Within DFT (r2SCAN), Ac2O3 [P-3m1] (at 8 GPa) is found to have an atomic volume of 17.1 A^3/atom. In the lab, Ac2O3 (P-3m1) at ambient pressure shows a volume of 18.16 Å³/atom (diffraction).
monoclinic Rb4H2O2BrCl [Pm, no. 6] was studied in SevenNet-0 (machine-learned potential), where its atomic volume equals 26.8 A^3/atom.
CoPt3Si8 [Cmmm] was studied in DFT (r2SCAN), where its atomic volume equals 15.0 A^3/atom.
monoclinic NaLiZnGeSe4 [Pc, no. 7] was studied in PET-MAD-S 1.6 (machine-learned potential), where its atomic volume equals 25.6 A^3/atom.
Within optB88-vdW, tetragonal Cs3Au2Cl2Br3 [I4/mmm, no. 139] is found to have an atomic volume of 37.0 A^3/atom.
Within PET-OMAD-S (machine-learned potential), Y2ScRh3 [P4/mmm] is found to have an atomic volume of 18.2 A^3/atom.
tetragonal BaTeSe2 [P4mm, no. 99] was studied in HSE12s, where its atomic volume equals 31.6 A^3/atom.
Mg4Zn2Te3S3 [P1] was studied in r2SCAN+D3(BJ)-ATM, where its atomic volume equals 25.9 A^3/atom.
trigonal Sn3S2Se4 [P-3m1, no. 164] was studied in rVV10, where its atomic volume equals 25.9 A^3/atom.
Within PET-OMAD-S (machine-learned potential), chalcopyrite AgAlS2 [I-42d] (-1% uniaxial strain along [001]) is found to have an atomic volume of 20.6 A^3/atom. Experiment gives unstrained AgAlS2 (I-42d) a volume of 20.80 Å³/atom (diffraction).
rhombohedral boron monosulfide [R3m, no. 160] was studied in r2SCAN+rVV10, where its atomic volume equals 13.7 A^3/atom.
monoclinic CdGa2Te2Se2 [C2, no. 5] was studied in DFT (r2SCAN), where its atomic volume equals 29.5 A^3/atom.
tetragonal W2Al [I4/mmm, no. 139] was studied in DFT-LDA, where its atomic volume equals 15.1 A^3/atom.
Within DFT (PBEsol), K4GaBr5 [I4] is found to have an atomic volume of 34.0 A^3/atom.
Within DFT (PBEsol), trigonal MoNb3C2N2 [P3m1, no. 156] is found to have an atomic volume of 10.7 A^3/atom.
B11 TiAg [P4/nmm, no. 129] was studied in DFT (PBEsol), where its atomic volume equals 16.6 A^3/atom. In experiments on TiAg (P4/mmm), the volume is 17.17 Å³/atom (diffraction).
Within PBEsol+D3(BJ), triclinic C2ClNO [P-1, no. 2] (at 3 GPa) is found to have an atomic volume of 13.6 A^3/atom.
tetragonal SrCa2Al [P4mm, no. 99] was studied in hybrid DFT (HSE06), where its atomic volume equals 37.0 A^3/atom.
Within revTPSS, tetragonal MgZr2Sn [P4/mmm, no. 123] is found to have an atomic volume of 21.3 A^3/atom.
orthorhombic zinc orthostannate [Cmmm, no. 65] was studied in DFT (PBEsol), where its atomic volume equals 11.7 A^3/atom.
tetragonal PdAuAgGa [I-4m2, no. 119] was studied in DFT (r2SCAN), where its atomic volume equals 16.0 A^3/atom.
Within DFT (PBEsol), hexagonal W4NiGaC2 [P-6m2, no. 187] is found to have an atomic volume of 12.7 A^3/atom.
Within DFT (PBEsol), Be2ZnCd3Te6 [P1] is found to have an atomic volume of 28.5 A^3/atom.
tetragonal Cd3S2Te [I-4m2, no. 119] was studied in DFT-LDA, where its atomic volume equals 26.5 A^3/atom.
Within rVV10, monoclinic Pb2CdO2ICl [Cm, no. 8] is found to have an atomic volume of 24.5 A^3/atom.
Within MACE-MPA-0+D3(BJ) (machine-learned potential), stannite-type copper zinc germanium sulfide (uniaxial [001] strain of +0.8%) is found to have an atomic volume of 18.4 A^3/atom.
Pb5Se4Te [R-3m] (-2% biaxial strain in the (0001) plane) was studied in hybrid DFT (HSE06), where its atomic volume equals 29.7 A^3/atom.
Within optB86b-vdW, rhombohedral tetraindium triselenide [R-3m, no. 166] is found to have an atomic volume of 26.4 A^3/atom.
Within SevenNet-0 (machine-learned potential), tetragonal PdIrGe [P4/nmm, no. 129] is found to have an atomic volume of 15.7 A^3/atom.
Within DFT-LDA, beta-strontium bromide is found to have an atomic volume of 31.1 A^3/atom. Experimentally, SrBr2 (P4/n) has a volume of 32.08 Å³/atom (diffraction).
cubic Si4C3Ge [P-43m, no. 215] was studied in MACE-MPA-0 (machine-learned potential), where its atomic volume equals 12.8 A^3/atom.
trigonal HgZn5S3Se3 [P3m1, no. 156] was studied in Stillinger-Weber (force field), where its atomic volume equals 22.2 A^3/atom.